Simulation summary

Within MACE-MPA-0 (machine-learned potential), Si3GeC4 (space group Amm2) (at 3 GPa) is found to have an atomic volume of 11.3 Å³/atom.

Hg7Se6Te (space group R3m, no. 160) was studied in BEEF-vdW, where its atomic volume equals 32.8 Å³/atom.

Mo3GeSi5 (space group I4mm, no. 107) was studied in DFT-PBEsol, where its atomic volume equals 13.5 Å³/atom.

InCuSc2O5 (space group P3m1, no. 156) was studied in MACE-MPA-0 (machine-learned potential) (remark: doubtful: it relaxed to a cell whose proportions differ from the given one's by over 8%), where its atomic volume equals 13.9 Å³/atom.

Within PET-OMat-S (machine-learned potential), PtNi3Ta8 (space group I4/m, no. 87) is found to have an atomic volume of 16.2 Å³/atom.

Within SevenNet-l3i5 (machine-learned potential), RhNiCs2S4 (space group P2/c, no. 13) is found to have an atomic volume of 22.7 Å³/atom.

PdNi2Co3FeMn (space group P-1, no. 2) was studied in DFT-PBEsol, where its atomic volume equals 11.3 Å³/atom.

SnAlTa4 (space group I422, no. 97) was studied in MACE-MPA-0 (machine-learned potential), where its atomic volume equals 18.5 Å³/atom.

VSiC2 (space group R3m, no. 160) was studied in rSCAN, where its atomic volume equals 10.9 Å³/atom.

Mg2Zn3S4Te (space group R3m) was studied in DFT-PBEsol, where its atomic volume equals 22.2 Å³/atom.

C4H5N3O2 (space group P1, no. 1) (+3% [100] uniaxial strain) was studied in rVV10, where its atomic volume equals 9.3 Å³/atom. When unstrained C4H5N3O2 (P1) is measured, the volume is 9.69 Å³/atom (105 K, diffraction).

Cd4Sb2S (space group I4/mmm, no. 139) was studied in r2SCAN+SOC, where its atomic volume equals 27.8 Å³/atom.

Within PBEsol+SOC, tetragonal YC2 (space group I4/mmm, no. 139) (+2% [110] uniaxial strain) is found to have an atomic volume of 13.7 Å³/atom. Measurements on unstrained YC2 (I4/mmm) find a volume of 13.95 Å³/atom (diffraction).

Pd3LiSr3 (space group Cmcm, no. 63) was studied in DFT-PBEsol, where its atomic volume equals 24.4 Å³/atom.

Within PET-MAD-S 1.6+D3(BJ) (machine-learned potential), C18H4F4N4S4 (space group P-1) (at 1.5 GPa) is found to have an atomic volume of 11.0 Å³/atom. Experimentally, C18H4F4N4S4 (P-1) at ambient pressure has a volume of 12.15 Å³/atom (93 K, diffraction).

CBr4 (space group I-42m) (at 2 GPa) was studied in rVV10, where its atomic volume equals 25.5 Å³/atom. In experiments on CBr4 (C2/c) at ambient pressure, the volume is 31.88 Å³/atom (diffraction).

Within DFT-PBEsol, Mg3Se2Te (space group P3m1, no. 156) is found to have an atomic volume of 28.4 Å³/atom.

Within PBEsol+D3(BJ), F (space group I4/m) is found to have an atomic volume of 14.5 Å³/atom.

Hf3S4SeTe (space group P3m1) (+1.6% biaxial strain in the (0001) plane) was studied in r2SCAN+D3(BJ), where its atomic volume equals 24.5 Å³/atom.

TiSnH6 (space group Fm-3m, no. 225) was studied in DFT (LDA), where its atomic volume equals 13.1 Å³/atom.

Within rMS-RPBEl, CuMg3Ba4 (space group P4/mmm, no. 123) is found to have an atomic volume of 39.7 Å³/atom.

Within r2SCAN+SOC, TaNbB4 (space group Pmmm) is found to have an atomic volume of 9.2 Å³/atom.

Within PET-OMat-S (machine-learned potential), NiPt5Fe4 (space group P4/mmm, no. 123) (P = 3 GPa) is found to have an atomic volume of 13.6 Å³/atom.

Within PET-OMAD-S (machine-learned potential), ordered La2Ni3AuSi0.5Ge3.5 (space group I-42m, no. 121) (biaxially strained by -1% in the (001) plane) is found to have an atomic volume of 17.2 Å³/atom.

Within DFT-HSE06, LaCaSrBaTe4 (space group P2/m, no. 10) is found to have an atomic volume of 36.3 Å³/atom.

Within DFT-HSE06, CaK2Se2 (space group P-3m1) is found to have an atomic volume of 31.9 Å³/atom.

CoZrGe (space group P6_3/mmc, no. 194) was studied in mBEEF, where its atomic volume equals 15.2 Å³/atom.

Within SevenNet-0 (machine-learned potential), Zr8C4O (space group P-4m2, no. 115) (biaxially strained by +1% in the (001) plane) is found to have an atomic volume of 16.2 Å³/atom.

VInCaF6 (space group P312, no. 149) was studied in SevenNet-l3i5 (machine-learned potential), where its atomic volume equals 19.0 Å³/atom.

Sc2MgSiN4 (space group I-42m, no. 121) was studied in DFT-r2SCAN, where its atomic volume equals 12.6 Å³/atom.

Within rev-vdW-DF2, Bi3Se3O2 (space group I4/mmm) is found to have an atomic volume of 23.0 Å³/atom.

Within DFT-r2SCAN, Ni5Rh4Ru (space group P3m1, no. 156) (biaxially strained by +2.25% in the (0001) plane) is found to have an atomic volume of 12.7 Å³/atom.